C11H16N2O6Zn (P1): calculated and measured properties

Volume
- measured: 9.00 Å³/atom (296 K, diffraction)
- calculated, r2SCAN+rVV10: 8.6 Å³/atom